Q: What does revPBE+D3 give for CsCl-type CsBr?
A: The TO phonon wavenumber at the Brillouin zone centre is 61.3 cm^-1.
Experiment gives CsBr (Pm-3m) a zone-centre TO phonon of 73 cm⁻¹ (CsCl type, infrared reflectivity oscillator fit).

Q: What does LDA give for BaNiF4 (space group Cmc21)?
A: The static dielectric constant ε_0 is 11.4.

Task: estimate the r²SCAN+D3 result for permingeatite (Cu3SbSe4).
Answer: modulus of elasticity in shear (isotropic) 23.8 GPa, isotropic Young's modulus 64.0 GPa, orientation-averaged Poisson's ratio 0.345, C11 89.0 GPa, C12 59.2 GPa and C13 58.9 GPa
In experiments on it, the shear modulus is 19 GPa (298 K), the Young's modulus is 53 GPa (298 K) and the Poisson's ratio is 0.3 (polycrystal, 96.6% dense, 295 K, from measured sound velocities).

Task: estimate the G₀W₀@r²SCAN, plus r²SCAN's shift by spin-orbit coupling result for defect chalcopyrite ZnGa2Se4 (space group I-4) (on the r2SCAN structure).
Answer: calculated band gap 2.77 eV
In the lab, it shows a band gap of 2.2 eV (defect chalcopyrite, 298 K, approximate).

Task: estimate the HSE06 result for Ge3 Na1 P3 (space group Pmc2_1).
Answer: calculated band gap 1.86 eV
In experiments on Ge3 Na1 P3 (Pmc21), the optical gap is 2.06 eV (at an unstated temperature, by diffuse reflectance).

Task: estimate the LAK result for Ru1 Se2 (space group Pa-3).
Answer: E_form -0.49 eV/atom
In the lab, it shows a formation enthalpy of -161.5 kJ/mol (pyrite type, 298 K).

Task: estimate the rVV10 result for S1 Si1 Zr1 (space group P4/nmm).
Answer: lattice parameter a 3.579 Å and c-axis length 8.212 Å
Experimentally, S1 Si1 Zr1 (P4/nmm) has a = 3.545, c = 8.058 Å (tetragonal PbFCl type, single crystal, 293 K, single-crystal X-ray diffraction).

Task: estimate the vdW-DF3-opt2 result for delafossite AgGaO2 (space group R-3m).
Answer: modulus of elasticity in shear (isotropic) 47.6 GPa, isotropic Young's modulus 129 GPa, orientation-averaged Poisson's ratio 0.354, C11 236 GPa, C12 85.4 GPa and C13 75.8 GPa

Task: estimate the PBE0 result for Ba1 Er2 O5 Zn1 (space group Pnma).
Answer: static dielectric constant ε_0 19.0
Measurements on Ba1 Er2 O5 Zn1 (Pnma) find a static permittivity of 16.3 (ceramic, at 9.9 GHz).

Task: estimate the HSEsol result for tetragonal TlS (space group I4/mcm).
Answer: lattice parameter a 7.748 Å and c-axis length 6.792 Å
Measurements on it find a = 7.79, c = 6.8 Å (TlSe type (B37), tetragonal, X-ray diffraction).

Q: What does optB88-vdW give for delta-CsPbI3 (space group Pnma)?
A: The lattice parameter a is 10.480 Å, the b lattice parameter is 4.823 Å and the c-axis length is 17.808 Å.
Experiment gives CsPbI3 (Pnma) a = 10.45, b = 4.796, c = 17.76 Å (295 K, diffraction, on the paper's own axes).

Task: estimate the vdW-DF2 result for Cs3 I9 Sb2 (space group P-3m1).
Answer: E_form -0.95 eV/atom

Q: What does HSE06+D3 give for GaNb4S8 (space group F-43m)?
A: The Nb spin moment is 0.00 Bohr magnetons.

Q: What does MS2 give for zinc-blende ZnSe (space group F-43m)?
A: The modulus of elasticity in shear (isotropic) is 29.4 GPa, the isotropic Young's modulus is 76.8 GPa, the orientation-averaged Poisson's ratio is 0.306, the C11 is 90.7 GPa, the C12 is 53.9 GPa and the C13 is 53.9 GPa.
As measured, it has a shear modulus of 28.5 GPa (polycrystal), a Young's modulus of 71 GPa (polycrystal), a Poisson's ratio of 0.28 (sphalerite, CVD material), a C11 of 82.6 GPa (cubic) and a C12 of 50.2 GPa (cubic, single crystal, 298 K).

Task: estimate the rev-vdW-DF2 result for B4 Mn1 (space group P2_1/c).
Answer: net spin moment 0.00 μB per atom

Q: What does BLYP give for spinel ZnFe2O4 (space group Fd-3m)?
A: The Fe spin moment is 3.61 Bohr magnetons and the O spin moment is 0.08 Bohr magnetons.
Measurements on it find an ordered moment of 4 μB (for Fe, 4.2 K).

Q: What does r²SCAN0 give for epsilon-TeI4 (geometry optimized at the r²SCAN+rVV10 level)?
A: The calculated band gap is 3.00 eV.

Q: What does optB88-vdW give for CuCd(SeO3)2 (space group P21/c)?
A: The mean atomic volume is 14.4 Å³/atom.
In experiments on it, the volume is 14.13 Å³/atom (293 K, diffraction).

Q: What does r²SCANh give for Ba1 O6 Sr1 Ti2 (space group Fm-3m)?
A: The E_form is -3.44 eV/atom.

Task: estimate the r²SCAN+D4 result for sillenite-type Bi12GeO20.
Answer: bulk elastic modulus 66 GPa
Measurements on it find a bulk modulus of 63.3 GPa.

Q: What does RPBE give for Eu1 Ge1 S4 Zn1 (space group Fddd)?
A: The Eu spin moment is 6.81 Bohr magnetons.

Task: estimate the vdW-DF3-opt2 result for AlB2-type MnB2 (space group P6/mmm).
Answer: Mn spin moment 2.15 Bohr magnetons
In experiments on it, the ordered moment is 2.6 μB (powder, for Mn, neutron diffraction).

Q: What does revPBE+D3 give for O18 Pb2 Se5 V3 (space group Pnma) (remark: D3 may have made this false)?
A: The V spin moment is 0.66 Bohr magnetons.

Q: What does LAK give for L12 ZrRh3?
A: The E_form is -0.71 eV/atom.

Task: estimate the LDA result for face-centered cubic Pb.
Answer: modulus of elasticity in shear (isotropic) 13.1 GPa, isotropic Young's modulus 36.3 GPa, orientation-averaged Poisson's ratio 0.384, C11 61.1 GPa, C12 48.0 GPa and C13 48.0 GPa
In experiments on it, the shear modulus is 5.5 GPa (typical value), the Young's modulus is 16 GPa, the Poisson's ratio is 0.45 (fcc), the C11 is 48 GPa (fcc, single crystal) and the C12 is 42.3 GPa (at room temperature, on a single crystal).

Q: What does PBE+D3 give for alpha-SrSiO3?
A: The mean atomic volume is 14.9 Å³/atom.
Measurements on it find a volume of 14.92 Å³/atom (293 K, diffraction).

Q: What does HSEsol give for La3 Lu1 Se6 (space group Pnnm)?
A: The calculated band gap is 0.87 eV.
Experiment gives it a band gap of 1.26 eV (powder, diffuse reflectance).

Task: estimate the SCAN result for colquiriite-type LiSrAlF6.
Answer: calculated direct band gap 8.29 eV
Experimentally, it has an optical gap of 10.4 eV (optical absorption edge).

Task: estimate the revTPSS result for Al2 Mg3 O12 Si3 (space group Ia-3d).
Answer: bulk elastic modulus 167 GPa
In experiments on it, the bulk modulus is 169 GPa (pyrope, 300 K).

Task: estimate the r²SCANh result for rock-salt SrS (space group Fm-3m).
Answer: calculated band gap 3.51 eV
Experimentally, it has a band gap of 4.1 eV (298 K).

Q: What does AM05 give for D022 VAl3?
A: The mean atomic volume is 14.4 Å³/atom.

Task: estimate the CAM-B3LYP result for orthorhombic LiGaS2 (at the r²SCAN equilibrium geometry).
Answer: calculated direct band gap 7.02 eV
Experiment gives it a band gap of 4.15 eV.